Simulation summary

formula & symmetry & system & method & remark & result & experiment \\
\hline
Ni$_{2}$Co$_{2}$RuSi$_{10}$ & R3m & - & PET-OMat-S (machine-learned potential) & - & bulk modulus B 152 GPa & - \\
Pd$_{2}$Si & Pnnm & under 5 GPa & DFT-r2SCAN & - & lattice parameter a 4.272 Å; b lattice parameter 7.243 Å; unit cell dimension c 2.806 Å; volumetric mass density 9.216 g/cm3; average distance from each atom to its closest neighbor 2.424 Å; shortest Si nearest-neighbour distance 2.424 Å & Pd2Si (P-62m) at ambient pressure: density = 9.59 g/cm³ \\
ScYLa$_{2}$O$_{6}$ & P3m1 & - & DFT-PBEsol & - & direction-averaged hole mass m$_{h}$ (harmonic mean) 2.843 m_0 & - \\
Sc4C2Ge & R3m & - & DFT (LDA) & - & electronic DOS in a window of about ±0.2 eV centered on the Fermi energy 0.499 states/eV per atom & - \\
Cs$_{2}$ClBr & R-3m & - & PET-OMat-S+D3(BJ) (machine-learned potential) & - & average volume per atom 45.2 A^3/atom & - \\
rocksalt VN & - & - & r2SCAN+rVV10 & - & average volume per atom 8.6 A^3/atom & volume = 8.77 Å³/atom (diffraction) \\
Cr & Im-3m & - & optB88-vdW & doubtful & average volume per atom 11.5 A^3/atom & volume = 11.99 Å³/atom (diffraction) \\
layered LiCoO2 & R-3m & +4.5% uniaxial strain along [0001] & DFT (LDA) & - & energy relative to the unstrained structure 9.295 meV per atom; σ$_{uniaxial}$ (tensile > 0) 8.635 GPa & - \\
MoW$_{3}$Se$_{4}$Te$_{4}$ & Pm & +2.4% shear, axes [001] and [010] & rVV10 & - & energy relative to the unstrained structure 0.647 meV per atom; shear stress 0.340 GPa & - \\
InCo$_{2}$CuO$_{4}$ & C2/m & (001)-plane biaxial strain: -1% & PET-OMat-S (machine-learned potential) & - & energy relative to the unstrained structure 2.306 meV per atom; mean in-plane stress σ$_{∥}$ (positive = tensile) -3.328 GPa & - \\
SnMgPr$_{2}$O$_{6}$ & P4/mmm & under 2.5 GPa & DFT-PBEsol & - & lattice parameter a 3.927 Å; unit cell dimension c 7.907 Å; volumetric mass density 7.093 g/cm3; average distance from each atom to its closest neighbor 2.086 Å; shortest Pr nearest-neighbour distance 2.593 Å; longest Pr–neighbour distance in the first coordination sphere 2.994 Å & - \\
NiRu$_{5}$Ti$_{4}$ & P4/mmm & (110)-plane biaxial strain: -1% & DFT-PBEsol & - & electronic DOS in a window of about ±0.2 eV centered on the Fermi energy 0.784 states/eV per atom; spin polarisation near the Fermi level -11.03 %; highest spin moment of any atom 0.563 μB; energy relative to the unstrained structure 3.766 meV per atom; mean in-plane stress σ$_{∥}$ (positive = tensile) -4.449 GPa & - \\
Rb2Hf2O5 & P4/mmm & - & revTPSS & - & calculated direct gap E$_{g}$,dir 2.113 eV & - \\
antifluorite Na$_{2}$Se & - & (110)-plane biaxial strain: -1% & DFT-PBEsol & - & static relative permittivity 7.0 & - \\
Ga4AlP2As3 & R3m & - & DFT-PBEsol & - & average volume per atom 21.7 A^3/atom & - \\
Al$_{3}$NiPt & P3m1 & under 12 GPa & DFT-r2SCAN & - & dilatation ΔV/V -6.502 % & - \\